DFT results

crystal & symmetry & system & theory & remark & result & measured \\
\hline
germanium disulphide & #14 & (100) slab & r²SCAN+rVV10 & - & semilocal ionisation energy 6.66 eV; semilocal electron affinity 4.05 eV & - \\
monoclinic Y2O3 & C2/m & - & DFT-r2SCAN & - & density 5.45 g/cm³; energy above competing phases 34 meV/atom; cohesive energy 7.19 eV/atom & density = 5.41 g/cm³ (monoclinic, theoretical (X-ray) density); Y2O3 (cubic, Ia-3): cohesive energy = 7.2726 eV per atom (0 K) \\
Hf3Te4 & C2/m & - & DFT-r2SCAN & - & volume 26.7 Å³ per atom & - \\
PRuS & #14 & - & DFT-r2SCAN & - & density 5.97 g/cm³; energy above competing phases -80 meV/atom; cohesive energy 4.99 eV/atom & density = 6.04 g/cm³ (arsenopyrite type, 298 K, X-ray density) \\
Ag$_{16}$Hg$_{7}$Se$_{32}$Sn$_{8}$Ti & #8 & - & r²SCAN+rVV10 & - & magnetic moment 0.00 μB per atom & - \\
SbZr$_{3}$ & #82 & - & DFT-r2SCAN & - & formation energy -0.57 eV per atom & - \\
GeNbTe6 & P21/m & no spin & r²SCAN+rVV10 & - & density 6.63 g/cm³; cohesive energy 3.36 eV/atom; states at Fermi level 0.409 per eV per atom & - \\
BBeC$_{8}$O$_{6}$Zr$_{16}$ & #10 & nonmagnetic calculation & DFT-r2SCAN & - & formation energy -1.61 eV per atom & - \\
Pd$_{4}$Te & #43 & - & RPBE & +1.56 eV on another face & adsorption energy of O by RPBE 2.00 eV & - \\
Ga2GeBr8 & C2/m & - & DFT-HSE06 & - & theoretical band gap 3.50 eV & - \\
stannic sulfide & #227 & scandium-for-tin substitution (ScSn) & the study of a defect (r²SCAN, along one configuration coordinate) & - & width of the defect's emission band at half its height, at 300 K 0.44 eV; defect's Huang-Rhys factor 23.8 & - \\
clinopyroxene CaGe$_{2}$MnO$_{6}$ & - & - & DFT-r2SCAN & - & magnetic moment 0.00 μB per atom & - \\
Ca4Al6O13 & I-43m & ion: Cu, by: interstitial, directions: 1 & a search for hops corrected in HSE06 (with a learned potential, which alone relaxed some or all structures) & - & migration barrier for interstitial Cu along the easiest path, by HSE06 1.54 eV & - \\
SrMnO3 & Pm-3m & - & DFT-r2SCAN & - & volume 10.9 Å³ per atom & SrMnO3 (P63/mmc): volume = 11.64 Å³/atom (diffraction) \\
Ba3Si6O9N4 & P3 & (0001) surface & DFT-r2SCAN & may be polar & surface energy 1.30 J/m² & - \\
Cd$_{16}$Se$_{31}$TeZn$_{16}$ & #44 & - & HSEsol & - & density 5.59 g/cm³; energy above competing phases 16 meV/atom & - \\
CuPt15Se16 & Fmmm & - & DFT-r2SCAN & - & largest atomic moment 0.24 μB; magnetisation 0.00 T; lead of parallel spins over the best other order -11 meV per magnetic atom & - \\
HgMg$_{2}$Se$_{3}$ & #9 & - & the study of doping limits (r²SCAN, against HSE06's band edges) & - & n-type doping limit below the conduction-band bottom -0.14 eV; p-type doping limit above the valence-band top 0.34 eV; lower doping limit -0.14 eV & - \\
Gd$_{3}$MgN & #221 & - & r²SCAN+rVV10 & - & magnetic moment 4.52 μB per atom & - \\
PtTiZn$_{2}$ & #216 & (110) slab & DFT-r2SCAN & - & work function 4.45 eV & - \\
Pt$_{3}$Sb$_{4}$Zr$_{3}$ & #220 & compare: mixture & BEEF-vdW & - & formation energy in BEEF-vdW -0.727 eV per atom; spread of the formation energy over BEEF-vdW's ensemble 0.215 eV per atom; spread of the energy above the mixture of its competing phases 74 meV per atom; share of the ensemble in which it lies below the mixture of its competing phases 27 % & - \\
MgP$_{2}$ & #33 & - & r²SCAN+rVV10 & - & theoretical least direct gap 1.74 eV & - \\
Ba$_{2}$O$_{9}$V$_{5}$ & #123 & nonmagnetic calculation & DFT-r2SCAN & - & volume 11.3 Å³ per atom & - \\
Ba2Ta6O15(TeO3)2 & C2/m & O vacancy & r²SCAN, against HSE06's band edges & - & O vacancy's donor level below the conduction-band bottom 0.83 eV; defect's deepest level, from the nearer band edge 0.83 eV & - \\
Nb5Ge & Cmmm & interstitial Be & DFT-r2SCAN & in a cell of 12 atoms & binding energy of one added Be atom -1.54 eV; volume that one added Be atom takes up 14.1 Å³ & - \\
BiNaSe$_{2}$ & #166 & neutral vacancy on the selenium sublattice (VSe) & DFT-r2SCAN & - & change of the net moment by a vacancy 0.00 μB & - \\
Cu2ZnSiSe4 & I-4 & - & DFT-HSE06 & - & theoretical least direct gap 1.98 eV; theoretical band gap with spin-orbit coupling 1.91 eV & Cu2ZnSiSe4 (wurtz-stannite, Pmn21): smallest direct gap = 2.35 eV (300 K), band gap = 2.2 eV (indirect, E parallel to c, extrapolated to 0 K) \\
Al$_{3}$Os & #136 & - & r²SCAN+rVV10 & - & theoretical band gap 0.56 eV & - \\
Mn$_{2}$Se$_{6}$Ta & #148 & - & DFT-HSE06 & - & theoretical band gap 0.00 eV & - \\
AgCuS & Pnma & - & DFT-HSE06 & - & theoretical least direct gap 1.23 eV; theoretical band gap with spin-orbit coupling 1.23 eV & AgCuS (room-temperature orthorhombic (beta), Cmc21): band gap = 1.25 eV (powder, 300 K, diffuse reflectance), band gap = 0.9 eV (optical diffuse reflectance) \\
B4C & Cm & interstitial Pd & r²SCAN, against HSE06's band edges & - & defect's donor level, below the conduction-band bottom 2.94 eV; defect's deepest level, from the nearer band edge 0.86 eV & - \\
Gd4Sb3 & I-43d & (310) surface & r²SCAN+rVV10 & - & surface energy 1.07 J/m² & - \\